DFT-r2SCAN gives orthorhombic CaAl₂ThO₆ (space group Pmc2₁) a magnetic moment per atom of 0.00 μB per atom. r2SCAN+U gives GaCrO3 (space group R3c) an electron effective mass m* of 2.09 m0. r2SCAN+rVV10 gives Cd3PI3 (space group P-3m1) a theoretical density of 5.54 g cm⁻³, a ΔE vs. competing phases of 51 meV/atom and a crystal binding energy relative to isolated atoms of 2.16 eV per atom. r2SCAN+rVV10 gives CaHSeI (space group C2/m) a bulk modulus B of 18 GPa. r2SCAN+rVV10 gives orthorhombic Tl₂Te₃Br (space group Cmcm) an E_f of -0.37 eV per atom. PBE, from the optical spectrum gives hexagonal BaYSi₄ (space group P6/mmm) (wavelength: 633, thickness: 10) a conduction-electron plasma energy of 4.60 eV. DFT-r2SCAN gives orthorhombic Li₂MgHfO₄ (space group Imm2) an E_f of -2.99 eV per atom. DFT-r2SCAN predicts that monoclinic AuAlSe₂ (space group Cc) has an E_f of -0.63 eV per atom. r2SCAN+U predicts that rhombohedral Li₁₁V₂O₄F₉ (space group R3̄m) has a computed Eg of 1.13 eV. r2SCAN+rVV10 gives HfSe2I2 (space group C2/m) a theoretical density of 6.09 g cm⁻³, a ΔE vs. competing phases of 17 meV/atom and a crystal binding energy relative to isolated atoms of 3.96 eV per atom. DFT-r2SCAN predicts that rhombohedral BaCu₄Sb₂ (space group R3̄m) has a volume per atom of 20.5 Å^3/atom. DFT-r2SCAN predicts that cubic Li₃Hg (space group Fm3̄m) has a volume per atom of 17.2 Å^3/atom. As measured, it has a volume of 17.65 Å³/atom (diffraction).